DFT results

Within r²SCAN, Sc6Sn2N (Fm-3m) is found to have an energy of formation of -0.92 eV per atom.

B<sub>O</sub> (next to 1 Ru) in BiRu<sub>2</sub>Ba<sub>3</sub>O<sub>9</sub> (P-3m1) (1-in-18 replacement) was studied in HSE06 (remark: doubtful: the cells may differ in a second way, such as a distortion that only some of them made, so their differences needn't come from the stated change), where its substitution energy equals 4.34 eV.

The (1 0 1) face of Al<sub>3</sub>Cu<sub>2</sub>Ru (P4/mmm) (d<sub>slab</sub> = 14.2 Å) was studied in BEEF-vdW (remark: doubtful: it includes the strain energy of another functional's geometry), where its surface energy equals 1.91 J/m².

Within r²SCAN, Cd<sub>In</sub> in ReInBa<sub>2</sub>O<sub>6</sub> (Fm-3m) (1-in-4 replacement) (remark: doubtful: it includes the strain energy of another functional's geometry) is found to have a substitution energy of 0.76 eV.

Within PBEsol, the (1 1 0) face of GaNi<sub>2</sub>V (Fm-3m) (d<sub>slab</sub> = 8.1 Å) is found to have a density of states within about 0.2 eV of the Fermi level of 1.004 states/eV per atom.

The (1 1 0) face of Pt<sub>3</sub>RhV<sub>2</sub> (Pmm2) (d<sub>slab</sub> = 8.7 Å) was studied in r2SCAN+SOC, where its surface energy equals 2.21 J/m².

Within r2SCAN+D3(BJ), a sheet of YFBr<sub>2</sub> (Immm) (3 ML) is found to have an electron affinity of 3.67 eV.

Within r²SCAN, L21 InAg<sub>2</sub>Sc (remark: doubtful) is found to have a density of states within about 0.4 eV of the Fermi level of 0.431 states/eV per atom.

ZnSr<sub>4</sub>Ba (P4/mmm) was studied in PET-OMAD-S (machine-learned potential), where its lowest optical phonon at the zone centre (negative if imaginary) equals 31.13 cm⁻¹.

Nb<sub>W</sub> (next to 6 Te) in ordered WS<sub>0.5</sub>Te<sub>1.5</sub> (P-3m1) (8.33% Nb-doped) was studied in r2SCAN+rVV10, where its lattice constant a equals 3.449 Å, its lattice constant c equals 27.64 Å, its mean distance from the doped site to its 6 nearest neighbours equals 2.748 Å and its change in volume per atom equals 0.548 %.

The (0 0 1) face of PtNi (I4<sub>1</sub>/amd) (d<sub>slab</sub> = 3.8 Å) was studied in r²SCAN, where its surface energy equals 2.22 J/m².

Rh<sub>3</sub>MnMg<sub>2</sub> (P4/mmm) was studied in PBEsol, where its density of states within about 0.4 eV of the Fermi level equals 0.746 states/eV per atom and its largest spin moment on one atom equals 3.234 μB.

The (10-10) face of AlGeO<sub>3</sub> (P-31m) (d<sub>slab</sub> = 16.8 Å) was studied in PBEsol, where its electron affinity equals 3.59 eV.

Within HSEsol, the (0 1 0) face of monoclinic NiMnLa<sub>2</sub>O<sub>6</sub> (d<sub>slab</sub> = 5.4 Å) is found to have a calculated band gap of 1.98 eV. Experiment gives bulk NiMnLa2O6 (P21/c) a band gap of 1.4 eV.

Within r²SCAN, BN (P-6m2) is found to have a calculated widest gap near the Fermi level of 4.898 eV and a calculated gap between filled and empty levels of 4.898 eV. As measured, it has an optical gap of 6.04 eV (deep-UV cryogenic micro-photoluminescence of the exciton).

Neutral V<sub>Se</sub> (site 1 of 3) in Hg<sub>7</sub>Se<sub>3</sub>Te<sub>4</sub> (Cm) (42-atom cell, chemical potentials of the pure elements) was studied in HSE06 (remark: doubtful: it includes the strain energy of another functional's geometry), where its defect formation energy equals 1.48 eV.

Within HISS+SOC, a (100) film of AlAu<sub>6</sub>Pd<sub>2</sub> (thickness ≈ 14 Å, indices referred to the ordered cell, Cu substituted for the outermost Au) is found to have a density of states within about 0.2 eV of the Fermi level of 0.246 states/eV per atom.

Within r2SCAN+rVV10, Cu<sub>4</sub>AuHf (F-43m) is found to have a density of states within about 0.4 eV of the Fermi level of 0.412 states/eV per atom.

Within HSE06, neutral V<sub>Sr</sub> (next to 4 Cu and 10 Sn) in Sn<sub>7</sub>Cu<sub>2</sub>Sr<sub>3</sub> (P2/m) (simulation box of 24 atoms) is found to have a density of states within about 0.4 eV of the Fermi level of 0.370 states/eV per atom.

Within EV93, the (10-11) surface of Nb7Rh6 (R-3m) (13.3 Å film) is found to have a density of states within about 0.2 eV of the Fermi level of 1.100 states/eV per atom.

The (110) surface of Y5InSe4 (I4/m) (12.9 Å film) was studied in r²SCAN, where its surface energy equals 0.77 J/m².

The (0 0 1) face of TlIO<sub>4</sub> (I4<sub>1</sub>/a) (d<sub>slab</sub> = 12.6 Å) was studied in r²SCAN, where its calculated band gap equals 2.49 eV.

Neutral B<sub>i</sub> in Al<sub>12</sub>RhRu (Amm2) (simulation box of 28 atoms) was studied in rVV10, where its density of states within about 0.4 eV of the Fermi level equals 0.327 states/eV per atom.

Within r²SCAN, Zn<sub>In</sub> (site 2 of 5) in In<sub>7</sub>MgSr<sub>2</sub> (P-4m2) (1-in-28 replacement) is found to have a substitution energy of 0.06 eV.